anti-La2O3-type Mg3N2 by r2SCAN meta-GGA => atomic volume 11.4 A^3/atom
LaTa2Fe3 [P4/mmm], spins alternating (110) planes by DFT (PBEsol) => atomic volume 15.6 A^3/atom
monoclinic FeCo2Pt4Ni [P2/m], (100) plane strained biaxially by -0.5% by EAM (force field) => atomic volume 12.8 A^3/atom
tetragonal CuMo8 [I4/mmm], +1% [110] uniaxial strain by PET-OMAD-S (machine-learned potential) => atomic volume 15.0 A^3/atom
tetragonal ordered Ba0.5Ca0.5NbO3 [P4/mmm] by DFT (PBEsol) => atomic volume 13.0 A^3/atom
CdTiO3 [I4/mcm] by vdW-DF-C09 => atomic volume 11.0 A^3/atom [measured: CdTiO3 (Pna21): volume = 11.03 Å³/atom (diffraction)]
D022 NbAl3 [I4/mmm], +2% biaxial strain in the (110) plane by DFT (PBEsol) => atomic volume 16.2 A^3/atom
tetragonal Ta7CrAu4 [I4mm] by HISS => atomic volume 17.1 A^3/atom
InCoSb [F-43m] by DFT (PBEsol) => atomic volume 19.0 A^3/atom
tetragonal NbAl8 [I4/mmm] by DFT (PBEsol) => atomic volume 16.2 A^3/atom
tetragonal Pu3Si2 [P4/mbm] by N12 => atomic volume 21.9 A^3/atom
monoclinic CCl3F3Si [C2/m] by PET-MAD-S 1.6+D3(BJ) (machine-learned potential) => atomic volume 20.5 A^3/atom [measured: volume = 21.24 Å³/atom (diffraction)]
tetragonal Ti2MnPt2CuIn2 [P-4m2] by HSE06 hybrid DFT (remark: doubtful) => atomic volume 16.4 A^3/atom
orthorhombic Ga5AlP4Sb2 [Pmm2] by PET-OMat-S (machine-learned potential) => atomic volume 23.6 A^3/atom
orthorhombic La3Rh4Ga4 [Immm] by r2SCAN meta-GGA => atomic volume 20.9 A^3/atom
orthorhombic CO2 [Pnma], at p = 1 GPa by rev-vdW-DF2 => atomic volume 13.5 A^3/atom [measured: CO2 (Pa-3) at ambient pressure: volume = 14.82 Å³/atom (150 K, diffraction)]
monoclinic Cu2ZnSiS2Te2 [C2] by DFT (PBEsol) => atomic volume 21.4 A^3/atom
monoclinic TiSiGe [P2/c], (010) plane strained biaxially by -1.5% by r2SCAN meta-GGA => atomic volume 14.5 A^3/atom
C2H7N3S2 [P-1] by HSE06+D3 => atomic volume 9.9 A^3/atom
cubic Mn2IrIn [F-43m] by DFT (PBEsol) => atomic volume 14.8 A^3/atom
hexagonal Cu6AlSn [P-6m2] by DFT-LDA => atomic volume 12.6 A^3/atom
triclinic C5H9NO6S [P-1], +1.5% [001] uniaxial strain by r2SCAN+D3(BJ) => atomic volume 9.5 A^3/atom [measured: unstrained C5H9NO6S (P-1): volume = 10.08 Å³/atom (295 K, diffraction)]
trigonal RbCuGaF6 [P312] by r2SCAN meta-GGA => atomic volume 16.1 A^3/atom
rhombohedral Pb2CdSnSe4 [R-3m] by DFT (PBEsol) => atomic volume 26.3 A^3/atom